{"compound": "rhombohedral Pd-Ni-Zn compound Pd2Ni2Zn3", "space_group": "#166", "system": "(10-11) slab, 10.5 Å film", "method": "PBEsol", "surface formation energy [J/m²]": 1.71}
{"compound": "tetragonal V-Mo compound V2Mo", "space_group": "#139", "method": "WC", "DOS within ~0.2 eV of E_F [states/eV per atom]": 1.206, "average electron speed at the Fermi level [10⁵ m/s]": 3.952}
{"compound": "ilmenite-type MgGeO3", "system": "Co_Mg center, 25% Co", "method": "revM06", "computed largest energy gap near the Fermi level [eV]": 7.202, "computed E_gap (HOMO-LUMO) [eV]": 7.202, "total spin magnetic moment of the cell [μB]": 3, "highest spin magnetic moment among all atomic sites [μB]": 2.767, "experimental value": "undoped MgGeO3 (Pbca): optical gap = 5.68 eV (polycrystal, 295 K, diffuse reflectance)"}
{"compound": "trigonal Al2 Mg2 Se3 Te2", "space_group": "#164", "method": "HISS", "computed energy gap [eV]": 2.97}
{"compound": "gamma-InSe", "space_group": "#160", "system": "Fe_Se center (site 1 of 2), 1 in 14", "method": "rVV10", "remark": "doubtful", "substitution energy [eV]": 3.63}
{"compound": "trigonal Ru-Ir compound Ru9Ir5", "space_group": "#156", "method": "vdW-DF-C09", "DOS within ~0.4 eV of E_F [states/eV per atom]": 0.890}
{"compound": "orthorhombic Ga", "space_group": "#63", "system": "(010) slab, 12.0 Å film", "method": "WC", "remark": "doubtful: it includes the strain energy of another functional's geometry", "surface formation energy [J/m²]": 0.73, "experimental value": "Ga (Cmce): mean surface energy = 0.767 J/m² (283 to 293 K)"}
{"compound": "wadsleyite (Mg2SiO4)", "space_group": "Imma", "method": "WC", "computed largest energy gap near the Fermi level [eV]": 4.782, "computed E_gap (HOMO-LUMO) [eV]": 4.782, "experimental value": "Mg2SiO4 (forsterite, Pnma): band gap = 8.7 eV (300 K, normal-incidence specular reflectance)"}